DFT results

At the HSE06@PBE level, Ga2AlAs3 (space group Imm2, #44) shows a calculated band gap of 1.37 eV.
At the HSE06@PBE level, wurtzite LiI (biaxially strained by +2.4% in the (0001) plane) shows a calculated band gap of 5.07 eV. In the lab, LiI (P63mc) shows an optical gap of 6.12 eV (film, exciton spectrum).
At the DFT (PBEsol) level, AgAl3 (space group C2/m, #12) (biaxially strained by +0.8% in the (001) plane) shows a calculated band gap of 0.00 eV.
At the GW (G0W0 from PBE) level, InGaN2 (space group P63mc) (at 8 GPa) shows a calculated band gap of 1.11 eV. As measured, In0.5Ga0.5N (alloy, wurtzite, P63mc) has a band gap of 1.75 eV (film, 295 K, optical absorption).
According to GW (G0W0 from PBEsol), TaVO5 (space group Pm) has a calculated band gap of 2.12 eV.
According to LAK, Sc2InAlN4 (space group R3m, #160) has a calculated band gap of 1.61 eV.
At the B3LYP level, Sn3SiO8 (space group P2/m, #10) shows a calculated band gap of 3.13 eV.
At the DFT (PBE) level, Ni3PSn2Cl (space group R3m) (+2% uniaxial strain along [11-20]) shows a calculated band gap of 0.00 eV.
At the DFT (PBEsol) level, Sr6SiGeO2 (space group Imm2, #44) (remark: doubtful: the gap is so narrow that the bands may be crossed or inverted) shows a calculated band gap of 0.08 eV.
According to DFT (PBE), Pd2CuSn (space group P3m1, #156) has a calculated band gap of 0.00 eV.
According to r2SCAN meta-GGA, HfZrTiN3 (space group P3m1) has a calculated band gap of 0.00 eV.
At the GW (G0W0 from PBE) level, wurtzite MgTe (space group P63mc) (started as wurtzite) shows a calculated band gap of 3.53 eV. When MgTe (P63mc) is measured, the band gap is 3.49 eV (β, wurtzite, direct).